BiGaO2S (P4mm) | r2SCAN+D3(BJ) (remark: without LO-TO splitting) | top optical phonon: 529 cm⁻¹
SnGeO4 (Pmmm) | PBEsol | volume: 10.9 Å³ per atom
SrCr2Sb2 (P-3m1) | HSE06 (remark: without LO-TO splitting) | top optical phonon: 198 cm⁻¹
Rb₄Li₂BiSb (#38), uniaxially strained by -1.5% along [001] | PBEsol | lowest optical phonon at the zone centre (negative if imaginary): 41.98 cm⁻¹
AgTi₄SnC₂ (#187), constrained to the MgTi₄SnC₂ lattice | PBEsol | resistivity at 300 K: 38.2 μΩ cm
InGa4P5 (Imm2) | LDA (remark: doubtful: it includes the strain energy of another functional's geometry) | energy of formation: -0.37 eV per atom
GaAl₃N₄ (#215), (111) plane strained biaxially by +0.75% | PBEsol | energy relative to the unstrained cell: 1.607 meV/atom | mean in-plane stress, positive in tension: 3.480 GPa
AgSeO₃ (#11) | HSE06 | calculated band gap: 2.37 eV
cubic BaMoO₃, under uniaxial strain of -3% in the [111] direction, other dimensions fixed | r2SCAN | lowest optical phonon at the zone centre (negative if imaginary): 147.8 cm⁻¹
ZrNi₆Si₄ (#187) | HSE06 | density of states within about 0.4 eV of the Fermi level: 0.346 states/eV per atom
Hf₂Ta₃Pt (#166) | WC (remark: doubtful: it includes the strain energy of another functional's geometry) | energy of formation: -0.34 eV per atom
LaIrAl₅ (#123) | HSE06 | calculated band gap: 0.00 eV
half-Heusler NbIrGe (#216), uniaxially strained by -1.5% along [111] | r2SCAN50 | calculated smallest direct gap: 4.401 eV
chalcopyrite MgSiP₂ (#122) | LDA | volume: 20.3 Å³ per atom [experimental value: volume 20.65 Å³/atom (diffraction)]
ZrNb₂C₂ (#166) | HSE06 | calculated band gap: 0.00 eV
BCl (#137), P = 0.5 GPa | HSE06+D3 | change in volume: -7.565 %